DFT results

compound & space group & system & experimental value & theory & remark & result \\
\hline
CdCuO$_{2}$ & P3m1 & - & - & PBEsol & - & density of states within about 0.4 eV of the Fermi level 0.433 states/eV per atom; spin polarisation near the Fermi level -2.33 %; largest spin moment on one atom 0.524 μB \\
TiV2NbO8 & Cmm2 & +3.38% shear strain between [001] and [100] & - & PET-OMat-S (machine-learned potential) & - & energy relative to the unstrained cell 3.440 meV/atom; shear stress 3.042 GPa \\
MoN$_{2}$Ti$_{2}$V & Imm2 & under uniaxial strain of +2% in the [010] direction & - & r2SCAN & - & volume 12.0 Å³ per atom \\
BaHfO$_{6}$PbZr & Pmmm & (001) in-plane biaxial strain of +3% & - & PET-OMat-S (machine-learned potential) & - & volume 15.3 Å³ per atom \\
ordered Sn$_{0.5}$Si$_{0.5}$O$_{2}$ & C2/m & (100) in-plane biaxial strain of +2% & - & PBEsol & - & theoretical band gap 2.67 eV \\
MnPSe$_{3}$ & R-3 & 2 GPa & - & rev-vdW-DF2 & - & volume 21.5 Å³ per atom \\
PdPtV$_{6}$ & P4/mmm & (001) in-plane biaxial strain of +0.5% & - & PBE & - & density of states within about 0.2 eV of the Fermi level 1.317 states/eV per atom; energy relative to the unstrained cell 0.420 meV/atom; mean in-plane stress, positive in tension 0.916 GPa \\
hexagonal La$_{2}$O$_{2}$S & - & (11-20) in-plane biaxial strain of +2.4% & unstrained La2O2S (P-3m1): density = 5.77 g/cm³; unstrained La2O2S (hexagonal, P-3m1): a = 4.045 Å & PBEsol & - & lattice constant a 4.068 Å; lattice constant c 7.037 Å; density 5.758 g/cm³; mean distance to the nearest neighbour 2.526 Å; shortest distance from S to its first shell of neighbours 3.032 Å; longest distance from S to its first shell of neighbours 3.094 Å \\
NbPt2 & Immm & - & - & PBEsol & - & lowest optical phonon at the zone centre (negative if imaginary) 107.5 cm⁻¹ \\
ordered Zn$_{0.5}$Cd$_{0.5}$In$_{2}$Se$_{4}$ & C2 & under uniaxial strain of +0.5% in the [001] direction & - & LDA & - & electron effective mass 0.10 electron masses \\
ordered Zr$_{0.5}$Ti$_{0.5}$VO$_{4}$ & C222 & - & - & r2SCAN & - & magnetic moment 0.17 μB per atom \\
ordered Au$_{2}$Sn$_{0.5}$Si$_{0.5}$Sb$_{2}$ & Amm2 & - & - & MACE-MPA-0 (machine-learned potential) & doubtful: it relaxed to a cell whose proportions differ from the given one's by over 8% & volume 25.3 Å³ per atom \\
Hf$_{3}$S$_{5}$Se & P3m1 & - & - & PBE+D3(BJ) & - & elastic constant C13 8.18 GPa; elastic constant C33 43.43 GPa; elastic constant C44 12.25 GPa; Poisson's ratio (Hill average) 0.209 \\
Sn4SSe7 & C2 & - & - & r2SCAN & - & hole mass (harmonic mean over directions) 0.535 m_e \\
PbTe & Cmcm & - & PbTe (NaCl type (B1), Fm-3m): formation enthalpy = -70.2 kJ/mol (298 K) & WC & - & formation energy -0.32 eV per atom \\
smithsonite (CO$_{3}$Zn) & - & - & highest zone-centre phonon = 1408 cm⁻¹ (powder, Raman) & PBE & without LO-TO splitting & highest zone-center phonon 1369 cm⁻¹ \\
GeHf$_{2}$N$_{4}$ & Pm & - & - & PET-OMat-S (machine-learned potential) & - & shear modulus (Hill average) 37.59 GPa; Young's modulus (Hill average) 102.2 GPa; Poisson's ratio (Hill average) 0.360; longitudinal speed of sound in a polycrystal 4.785 km/s; transverse speed of sound in a polycrystal 2.240 km/s; elastic Debye temperature 301.9 K \\
ordered ZnS$_{0.5}$Se$_{0.5}$ & P3m1 & - & - & PBEsol & - & theoretical band gap 1.41 eV \\
HfPtSi & F-43m & - & - & r2SCAN & - & electron effective mass 1.06 electron masses \\
CoF$_{3}$K & P4/mmm & under uniaxial strain of +1.6% in the [110] direction & - & PBEsol & doubtful & density of states within about 0.4 eV of the Fermi level 0.663 states/eV per atom \\
BaIK$_{3}$Se$_{2}$ & P4/mmm & - & - & B3LYP & - & theoretical smallest direct gap 2.049 eV \\
GeSnO3 & Amm2 & - & - & PBE & - & lattice constant a 4.003 Å; lattice constant b 5.810 Å; lattice constant c 5.915 Å; density 5.778 g/cm³; mean distance to the nearest neighbour 1.983 Å; shortest distance from Sn to its first shell of neighbours 2.014 Å \\
La$_{5}$O$_{9}$Y & P3m1 & - & - & PBE & - & volume 16.1 Å³ per atom \\
As$_{2}$GaPZn$_{3}$ & P-6m2 & - & - & WC & - & density of states within about 0.2 eV of the Fermi level 0.527 states/eV per atom \\
V3GaO6 & R3 & - & - & MACE-MPA-0 (machine-learned potential) & doubtful & bulk modulus 38 GPa \\
O$_{2}$Sc$_{2}$Se & I4/mmm & - & - & PBE & - & bulk modulus 97 GPa \\
rutile-type CoF$_{2}$ & - & (001)-plane biaxial strain: -4.5%, cell clamped out of plane & - & PBE+U & - & theoretical smallest direct gap 3.424 eV \\
CaCl$_{2}$ & - & 2D form, +3% in-plane uniaxial strain perpendicular to the shortest lattice vector, other dimensions fixed & - & PBEsol & - & electron affinity 2.35 eV \\
CuInPI & I212121 & +3% shear strain between [010] and [001] & - & PBE & - & energy relative to the unstrained cell 1.122 meV/atom; shear stress 0.426 GPa \\
Sn2PtS5Se & Cm & +2% biaxial strain in the (100) plane & - & PBE+D3(BJ) & - & longest distance from S to its first shell of neighbours 2.625 Å; strain normal to the (100) plane -0.740 % \\
Ba2ZnMoO6 & Fm-3m & at 4 GPa & Ba2ZnMoO6 (Fm-3m) at ambient pressure: highest zone-centre phonon = 785 cm⁻¹ (powder, Raman) & PBEsol & without LO-TO splitting & highest zone-center phonon 800 cm⁻¹ \\
Ni$_{2}$O$_{4}$Zn & Imma & at the lattice parameters of ZnV$_{2}$O$_{4}$ & - & PBE & - & magnetic moment 0.00 μB per atom \\